Simulation summary

Compound & Space group & Case & Method & Remark & Result & measured \\
\hline
Ta2NbN3 & P-6m2 & neutral N vacancy (next to 3 Nb and 3 Ta), 24-atom cell & vdW-DF-cx & - & density of states N(E) averaged over approximately E_F ± 0.4 eV 0.253 states/eV per atom & - \\
NiPt₂Co₄(1 0 0) surface & C2/m, No. 12 & 12.7 Å thick film & PBEsol & - & mean distance to the closest neighbouring atom 2.428 angstrom; geometric slab thickness excluding atomic radii 11.54 angstrom; shortest interatomic distance 2.319 angstrom & - \\
AlGaNAs & P3m1, No. 156 & neutral missing arsenic atom (v_As) (next to 3 Al and 1 Ga), relative to the pure elements, supercell of 32 atoms & PET-OMat-S (machine-learned potential) & - & E_form 1.01 eV & - \\
stishovite (silicon dioxide) & - & (0 0 1)-oriented surface, 6.7 Å thick film & PW91 & - & ionisation energy 6.89 eV & SiO2 (amorphous): ionisation energy = 9.4 eV \\
tetragonal tungstic oxide & P4/ncc, No. 130 & - & r2SCAN & - & cell parameter a 5.244 angstrom; lattice parameter c 7.908 angstrom & a = 5.288, c = 7.863 Å (diffraction) \\
wurtzite silicon carbide & - & neutral missing silicon atom (v_Si), supercell size: 36 atoms & PBEsol & - & mean outward relaxation of the nearest neighbours around the defect 0.180 angstrom; displacement d_max of the most displaced host atom 0.190 angstrom & - \\
Mo₂WTa & Cmm2, No. 35 & titanium on the tantalum site (Ti_Ta), x_Ti = 11.1% & r2SCAN & - & density of states N(E) averaged over approximately E_F ± 0.4 eV 0.503 states/eV per atom & - \\
rhombohedral antimony(III) selenide & - & - & PBE+D3(BJ) & - & heat of formation -0.27 eV/atom & Sb2Se3 (Pnma): formation enthalpy = -30.5 kcal/mol, or -0.265 eV/atom (298 K, high-temperature calorimetry) \\
ordered Sb₂Se₁.₅Te₁.₅ & C2/m, No. 12 & - & MACE-MPA-0 (machine-learned potential) & - & bulk modulus K 20 GPa & - \\
ordered Ge₀.₈₇₅Si₀.₁₂₅ & R3m, No. 160 & neutral missing germanium atom (v_Ge) (site 4 of 7), supercell of 32 atoms, under germanium-rich conditions & r2SCAN & doubtful & E_form 2.55 eV & - \\
ordered ZnS₀.₈Te₀.₂(1 0 0) surface & I4̄m2, No. 119 & 3.9 Å thick film & PET-OMat-S (machine-learned potential) & doubtful: the cells may differ in a second way, such as a distortion that only some of them made, so their differences needn't come from the stated change & surface energy 0.25 J/m² & - \\
La2BiO2 & I4/mmm & neutral La vacancy, 25-atom cell & PBEsol & - & density of states N(E) averaged over approximately E_F ± 0.4 eV 0.276 states/eV per atom & - \\
rhombohedral indium sesquioxide(0001) surface & - & 12.1 Å thick film & PBEsol & - & mean distance to the closest neighbouring atom 2.086 angstrom; geometric slab thickness excluding atomic radii 9.911 angstrom; shortest interatomic distance 1.988 angstrom & - \\
maslovite (BiPtTe) & - & neutral tellurium-on-platinum antisite (Te_Pt), supercell size: 24 atoms & r2SCAN & - & mean outward relaxation of the nearest neighbours around the defect 0.243 angstrom; displacement d_max of the most displaced host atom 0.274 angstrom & - \\
Ni5Te8 & P-3m1 & I substituting for Te (3-fold site), 6.25% I & PBEsol & - & density of states N(E) averaged over approximately E_F ± 0.4 eV 0.634 states/eV per atom & - \\
Al₂NiCo & - & (110) surface slab, about 10 Å thick, with manganese in place of the outermost aluminum & r2SCAN & - & magnetization M 1.05 μ_B/atom & - \\
Ga₂AlTl₃Se₅Te & Cm, No. 8 & - & SevenNet-0+D3(BJ) (machine-learned potential) & - & heat of formation -0.38 eV/atom & - \\
CuCdGe(0 1 0) surface & Ima2, No. 46 & 6.3 Å thick film & PBEsol & - & calculated energy gap 0.00 eV & - \\
Ge₃SSeTe & P3m1, No. 156 & - & rev-vdW-DF2 & - & cell volume per atom 23.6 Å³/atom & - \\
Hg₆S₃Se₂Te & P3m1, No. 156 & phosphorus on the sulfur site (P_S) (site 3 of 3), x_P = 8.33% & PBE & - & cell parameter a 4.363 angstrom; lattice parameter c 21.65 angstrom; average distance from the dopant site to its 4 nearest neighbors 2.491 angstrom; atomic volume change ΔΩ/Ω_0 -0.281 % & - \\
ordered In₀.₅Sc₀.₅N(112̄0) surface & P3m1, No. 156 & 5.3 Å thick film & PBEsol & - & surface energy 1.59 J/m² & - \\
ordered Al₀.₂₅In₀.₇₅P & P4̄3m, No. 215 & - & r2SCAN & - & heat of formation -0.46 eV/atom & - \\
Mg2InAl3O8 & Cm & neutral O vacancy (site 7 of 8), 56-atom cell, from the pure elements & r2SCAN & - & E_form 6.83 eV & - \\
CuGaAl4O8 & F-43m & neutral O vacancy (next to 3 Al and 1 Ga), 28-atom cell, from the pure elements & LDA & - & E_form 6.11 eV & - \\
Cs₃BrI₂(1 0 0) surface & Cmmm, No. 65 & 15.7 Å thick film & PBE0@PBE & - & electron affinity χ 0.82 eV & - \\
ZrTaCN & P4/mmm, No. 123 & - & PBEsol & - & density of states N(E) averaged over approximately E_F ± 0.2 eV 0.319 states/eV per atom; Fermi-surface average of v_F 8.918 10⁵ m/s & - \\
gallium(II) telluride & - & freestanding sheet & PBE+D3(BJ) & - & ionisation energy 5.29 eV & - \\
Hg5Se2Te3 & Imm2 & (100) surface, 9.2 Å film & revPBE+D3 & - & electron affinity χ 4.01 eV & - \\
MnP-type nickel germanide & - & - & PBE & - & density of states N(E) averaged over approximately E_F ± 0.2 eV 0.291 states/eV per atom & - \\
Bi2Sb2As2Se2Te7 & - & sheet & PBE & doubtful & ionisation energy 5.02 eV & - \\
ordered PdTe₀.₅S₁.₅ & - & freestanding sheet & HSE06 & doubtful: the step to a band edge, which was taken from another method's bands, may not hold here & electron affinity χ 3.85 eV & - \\
Pt₂SSe₂Te & Pm, No. 6 & - & LDA & doubtful: it includes the strain energy of another functional's geometry & heat of formation -0.42 eV/atom & - \\